With r2SCAN, we obtain for ZrGe2SiO8 [C2/m, No. 12] a volume of 9.7 Å³/atom.
Calculations on WAs [I41md, No. 109] with LDA yield a formation energy of 0.08 eV/atom.
With SevenNet-0 (machine-learned potential), we obtain for Al7P3As2Sb2 [R3m, No. 160] (-3% (0001) biaxial strain) a volume of 23.0 Å³/atom.
With PBE+SOC, we obtain for Pd6GeSi2 [P-6, No. 174] (remark: doubtful: the k-mesh, or the interpolation on it, may be too coarse) a density of states within about 0.2 eV of the Fermi level of 0.215 states/eV per atom.
With WC, we obtain for PbSn [Pmma, No. 51] (remark: without LO-TO splitting) a highest zone-center phonon frequency of 167 cm-1.
With PET-MAD-S 1.6+D3(BJ) (machine-learned potential), we obtain for HfSnO4 [Cmmm] (+1.2% uniaxial strain along [001]) an energy relative to the unstrained cell of 1.811 meV/atom and a uniaxial stress, positive in tension of 3.984 GPa.
Calculations on CuS (copper(II) sulphide) [P42/mmc, No. 131] with PBE yield a density of states within about 0.2 eV of the Fermi level of 0.399 states/eV per atom and a mean Fermi velocity of 6.119 10⁵ m/s.
Calculations on Li2TaNbO6 [R3, No. 146] (+2.25% shear, axes [11-20] and [0001]) with PBEsol yield a mean distance to the nearest neighbour of 1.925 Å, a shortest distance from Nb to its first shell of neighbours of 1.886 Å and a longest distance from Nb to its first shell of neighbours of 2.119 Å.
Calculations on Co2GeSi2 [I4/mmm, No. 139] with r2SCAN (remark: doubtful: it includes the strain energy of another functional's geometry) yield a formation energy of 0.12 eV/atom.
Calculations on PbBr2 (plumbous bromide) [Cmce, No. 64] (+3% (001) biaxial strain) with LDA yield an energy relative to the unstrained cell of 5.685 meV/atom and a mean in-plane stress, positive in tension of 0.891 GPa.
Calculations on LiNbO3-type magnesium metasilicate with PBE (remark: without LO-TO splitting) yield a highest zone-center phonon frequency of 809 cm-1. In the lab, MgSiO3 (R-3) shows a highest zone-centre phonon of 802 cm⁻¹ (powder, 293 K, Raman spectroscopy).
With r2SCAN, we obtain for KAgSiF6 [F-43m, No. 216] a volume of 15.4 Å³/atom.
With PW91, we obtain for a sheet of HfBiCl a density of states within about 0.2 eV of the Fermi level of 0.596 states/eV per atom.
With HSE06@PBE, we obtain for MgTa2O6 [Cmmm] a theoretical smallest direct gap of 4.472 eV. Measurements on MgTa2O6 (P42/mnm) find a band gap of 4.28 eV (absorption edge in optical transmission).
With PBE0@PBE, we obtain for cubic perovskite CsCaF3 [Pm-3m] (+2% biaxial strain in the (001) plane, other dimensions held) a theoretical smallest direct gap of 9.962 eV.
With PBE+D3(BJ), we obtain for 1T-niobium(IV) sulfide (remark: without LO-TO splitting) a highest zone-center phonon frequency of 405 cm-1. Measurements on NbS2 (3-layer polytype, R3m) find a highest zone-centre phonon of 450 cm⁻¹ (Raman spectroscopy).